First-principles data

formula & symmetry & system & method & remark & result & measured \\
\hline
hexagonal AuRhO$_{2}$ & P6$_{3}$/mmc, No. 194 & - & r²SCAN & - & lowest optical phonon frequency at Γ (imaginary shown as negative) 43.91 cm⁻¹; isotropic average of the lattice thermal conductivity tensor at 300 K 65.38 W m-1 K-1; in-plane (⊥ c) lattice thermal conductivity at 300 K 71.61 W m-1 K-1; lattice contribution to the c-axis thermal conductivity at 300 K 52.90 W m-1 K-1; average lattice thermal conductivity of the isotopically pure crystal at 300 K 65.45 W m-1 K-1 & - \\
trigonal SrMgPCl & P3m1, No. 156 & - & GGA-PBEsol & - & Debye temperature (elastic) 308.9 K & - \\
orthorhombic Zr$_{4}$CN & Cmmm, No. 65 & -1% (010) biaxial strain & optB86b-vdW & - & electronic density of states near the Fermi level (within about 0.2 eV) 0.628 states/eV per atom; strain energy 4.009 meV atom⁻¹; mean in-plane stress σ$_{∥}$ (positive = tensile) -3.742 GPa & - \\
cubic Mn$_{2}$CoAl & F$\bar{4}$3m, No. 216 & +0.5% uniaxial strain parallel to [001] & GGA-PBEsol & doubtful & calculated bandgap 0.00 eV & - \\
tetragonal TiMoCu & P4/nmm, No. 129 & - & HISS+SOC & - & electronic density of states near the Fermi level (within about 0.2 eV) 0.363 states/eV per atom & - \\
orthorhombic Au$_{3}$Pd & Pmm2, No. 25 & - & EAM (force field) & - & V/N 16.5 Å^3/atom & - \\
cubic V & Pm$\bar{3}$n, No. 223 & - & vdW-DF3-opt2 & - & V/N 13.4 Å^3/atom & V (Im-3m): volume = 13.83 Å³/atom (298 K, diffraction) \\
Al2BiSbO8 & Cmmm & - & MACE-MPA-0 (machine-learned potential) & - & B$_{0}$ 188 GPa & - \\
rhombohedral VNbMoP$_{3}$ & R3, No. 146 & - & TM & doubtful: it includes the strain energy of another functional's geometry & E$_{f}$ -0.88 eV per atom & - \\
orthorhombic ordered Sn$_{0.5}$Ge$_{0.5}$O$_{2}$ & Pmmm, No. 47 & +4.5% [100] uniaxial strain, lateral dimensions fixed & HSE & - & average nearest-neighbour interatomic distance 1.970 Å; d$_{min}$(Sn–first shell) 1.995 Å; longest Sn bond length in the first coordination shell 2.079 Å & - \\
monoclinic Rb$_{2}$HfCl$_{2}$Br$_{4}$ & C2/m, No. 12 & - & PET-MAD-S 1.6+D3(BJ) (machine-learned potential) & without LO-TO splitting & highest optical phonon frequency at Γ 302 cm⁻¹ & - \\
Rh5Pt & Cmmm & - & GGA-PBEsol & - & E$_{f}$ -0.02 eV per atom & - \\
β-Ga2O3 & C2/m & +3% biaxial strain in the (010) plane & r²SCAN & - & longest O bond length in the first coordination shell 2.085 Å; out-of-plane strain normal to (010) -1.571 % & - \\
trigonal AlB$_{5}$N$_{6}$ & P3m1, No. 156 & P = 2.5 GPa & r²SCAN & - & V/N 6.6 Å^3/atom & - \\
L12 FePd3 & Pm-3m & +1.5% biaxial strain in the (110) plane & HSE & - & V/N 14.7 Å^3/atom & - \\
trigonal Ti$_{2}$Sn$_{3}$C$_{5}$ & P3m1, No. 156 & - & DD-r2SCANH & - & calculated lowest direct band-gap energy E$_{dir}$ 2.377 eV & - \\
trigonal In$_{2}$GaTeSe$_{2}$ & P3m1, No. 156 & +0.8% uniaxial strain parallel to [11$\bar{2}$0] & r2SCAN+D3(BJ) & - & calculated lowest direct band-gap energy E$_{dir}$ 0.469 eV & - \\
tetragonal Sr$_{3}$Sc$_{2}$O$_{5}$Se & P4/mmm, No. 123 & - & GGA-PBEsol & - & E$_{f}$ -3.06 eV per atom & - \\
CaC2-type BaO$_{2}$ & - & -1.5% uniaxial strain parallel to [110] & PBEsol+D3(BJ) & - & strain energy 2.002 meV atom⁻¹; uniaxial stress σ (positive in tension) -2.580 GPa & - \\
monoclinic MgZn$_{2}$Cl$_{6}$ & C2/m, No. 12 & - & HSE06+D3(BJ) & doubtful & directionally averaged hole effective mass (harmonic mean) 1.381 m0 & - \\
KBO2 & C2/m & - & GGA-PBEsol & doubtful & directionally averaged hole effective mass (harmonic mean) 2.992 m0 & - \\
tetragonal CuCo$_{2}$Al$_{3}$ & P4/mmm, No. 123 & - & HISS & without LO-TO splitting & highest optical phonon frequency at Γ 425 cm⁻¹ & - \\
trigonal BaCa$_{2}$SrNb$_{2}$O$_{9}$ & P$\bar{3}$m1, No. 164 & - & r2SCAN+D3(BJ) & - & E$_{f}$ -3.11 eV per atom & - \\
tetragonal MnRe$_{3}$Ga$_{4}$Si$_{4}$ & I4mm, No. 107 & - & revPBE0 & - & calculated bandgap 1.75 eV & - \\